crystal & symmetry & system & functional & computed band gap E$_{g}$ [eV] & experiment \\
\hline
ScRhPt₂ intermetallic & P4/mmm & - & HSE06 & 0.0 & - \\
In$_{4}$AlN$_{3}$Sb$_{2}$ & No. 8 & - & GAM & 0.0 & - \\
MgCuAl & Imma & - & r2SCAN+SOC & 0.0 & - \\
CsInW$_{2}$O$_{8}$ & No. 164 & (10$\bar{1}$0) plane strained biaxially by -2% & GAM & 4.7 & - \\
InPtAl$_{5}$ & No. 123 & - & HSE06 & 0.0 & - \\
WV$_{2}$C$_{2}$ & No. 166 & in the TiV$_{2}$C$_{2}$ lattice & HSE06 & 0.0 & - \\
moganite (SiO$_{2}$) & - & - & HSE06 & 7.8 & SiO2 (phase not stated): band gap 9.0 eV (300 K) \\
CdAu2Ag6Zn3 & C2/m & - & r2SCAN & 0.0 & - \\
NbCoSi & No. 216 & in the VCoSi lattice & PBEsol & 0.8 & - \\
Mg$_{2}$Pb$_{3}$S$_{3}$Se$_{2}$ & No. 166 & - & HSE06 & 1.0 & - \\
W$_{2}$MoPd & No. 123 & - & MS2 & 0.0 & - \\
Cu2GaAlO4 & I-4 & - & PBEsol+U & 0.0 & CuAl0.5Ga0.5O2 (alloy, R-3m): band gap 2.84 eV (optical absorption) \\
Ta$_{2}$WZrC$_{4}$ & No. 65 & - & LAK & 0.0 & - \\
Sc2TiN3 & Immm & - & rMS-RPBEl & 0.0 & - \\
Be2SnZn2Se5 & Imm2 & - & HSE06 & 0.9 & - \\
CaBi$_{2}$S$_{4}$ & No. 166 & - & r2SCAN+rVV10+SOC & 0.8 & - \\